1. YAu3S3 (space group R-3c): r2SCAN+rVV10 net magnetic moment μ 0.00 μ_B/atom
2. CaCoCrWSe6 (space group P-31c): r2SCAN (remark: the magnetic order is undecided) maximum on-site magnetic moment 2.74 μB, volume magnetization μ_0M 0.05 T, absolute DOS spin polarization at E_F 100 %, energy by which FM order is favored over the best competing order -18 meV per magnetic atom
3. Re6Mn23 (space group Fmm2): r2SCAN E_form 0.04 eV per atom
4. Ba3Sr6La6Al6Re4O35 (space group Immm), (101)-oriented surface: r2SCAN (remark: may be polar) surface energy γ 1.60 J m⁻²
5. Cu4AlP2 (space group R-3m): r2SCAN+rVV10 net magnetic moment μ 0.00 μ_B/atom
6. YFeCuGe2 (space group P2_1/m), (011)-oriented surface: PBEsol surface energy γ 1.58 J m⁻²
7. LiSiBO4 (space group Pc): r2SCAN mean atomic volume 9.4 A^3/atom; vs experiment: LiSiBO4 (I-4): volume = 9.29 Å³/atom (diffraction)
8. Sc2MnCo3 (space group P6_3/mmc): r2SCAN+rVV10 net magnetic moment μ 1.06 μ_B/atom